Simulation summary

Compound & Symmetry & System & expt. & Method & Remark & Result \\
\hline
B3 MgS & - & - & MgS (Fm-3m): formation enthalpy -347 kJ/mol (298 K) & DFT-PBEsol & - & formation energy -1.41 eV per atom \\
Ir7Ni3 & C2/m & +2.25% biaxial strain in the (001) plane, other dimensions held & - & BEEF-vdW & - & density of states within about 0.2 eV of the Fermi level 1.451 states/eV per atom; spin polarisation near the Fermi level -1.01 %; largest spin moment on one atom 0.537 μB \\
InGa3P2As2 & P3m1 & - & - & DFT-PBEsol & - & formation energy -0.29 eV per atom \\
PbSnO3 & I4/mcm & -0.75% biaxial strain in the (001) plane & unstrained PbSnO3 (Fd-3m): band gap 2.8 eV (powder, UV-vis diffuse reflectance) & rMS-RPBEl & - & computed band gap 1.83 eV \\
TaRh2 & Cmmm & +1.5% biaxial strain in the (100) plane & - & DFT-r2SCAN & - & lattice constant a 3.853 Å; lattice constant b 12.19 Å; lattice constant c 3.871 Å; density 14.13 g/cm³; mean distance to the nearest neighbour 2.704 Å; shortest distance from Rh to its first shell of neighbours 2.687 Å \\
MgCdHgS3 & C222 & - & - & PET-OMat-S (machine-learned potential) & - & bulk modulus 53 GPa \\
LaRuIrAsP & C2221 & - & - & DFT-r2SCAN & - & formation energy -1.00 eV per atom \\
C10H8I2N2Pt & C2/c & at 2 GPa & - & optB88-vdW & doubtful & electron effective mass 2.49 electron masses \\
Ti3Co2Ni & C2/c & - & - & DFT-r2SCAN & - & shortest distance from Ni to its first shell of neighbours 2.416 Å; longest distance from Ni to its first shell of neighbours 2.951 Å \\
Cs6RbKAu4P4 & Cm & - & - & DFT-r2SCAN & doubtful: it includes the strain energy of another functional's geometry & formation energy -0.57 eV per atom \\
Cu3Pd3C2 & R32 & on the lattice of Cu3Ni3C2 & - & DFT-r2SCAN & - & computed band gap 0.00 eV \\
Mg4BiSe2Cl & I4/mmm & - & - & DFT-PBEsol & - & hole mass (harmonic mean over directions) 0.427 m_e \\
HfMnCoPt & Pmmm & -0.5% biaxial strain in the (001) plane & - & DFT-r2SCAN & - & density of states within about 0.2 eV of the Fermi level 0.411 states/eV per atom; mean Fermi velocity 4.409 10⁵ m/s; spin polarisation near the Fermi level -71.57 %; largest spin moment on one atom 3.615 μB \\
AuSi4Sb2 & C2/m & -2% biaxial strain in the (001) plane & - & DFT-PBEsol & - & volume 20.7 Å³ per atom \\
MoB-type WB & - & - & volume 10.27 Å³/atom (diffraction) & DFT-HSE06 & - & volume 10.3 Å³ per atom \\
Sn6H18F2N2Pd & C2/m & - & - & DFT-HSE06 & - & computed smallest direct gap 3.692 eV \\
HfTiNbN3 & P3m1 & - & - & RPA@r2SCAN & - & formation energy -1.53 eV per atom \\
CuSO4 & C2/c & - & CuSO4 (Pnma): refractive index 1.733 (at 589 nm, 298 K) & LC-ωPBE & doubtful & onset of strong absorption (10 per μm) 9.759 eV; reflectance at 589 nm 4.427 %; refractive index at 589 nm 1.533; extinction coefficient at 589 nm 0.000; refractive index at 193 nm 1.612; extinction coefficient at 193 nm 0.000 \\
Na2PdBr6 & R-3 & - & - & rev-vdW-DF2 & - & formation energy -1.08 eV per atom \\
SbCl5 & P21/c & - & - & GW (G0W0 from PBE) & - & computed smallest direct gap 3.817 eV \\
Ba2GeO4 & Ama2 & - & - & SCAN & - & computed smallest direct gap 4.196 eV \\
LiHTe & Pmc21 & +0.75% biaxial strain in the (100) plane & - & LAK & - & computed band gap 2.35 eV \\
Mn5Fe & Cm & - & - & PET-OMat-S (machine-learned potential) & without LO-TO splitting & highest zone-center phonon 275 cm⁻¹ \\
Sn2Ta2SSe7 & P3m1 & +0.8% biaxial strain in the (0001) plane & - & r2SCAN+D3(BJ) & - & strain normal to the (0001) plane -0.507 % \\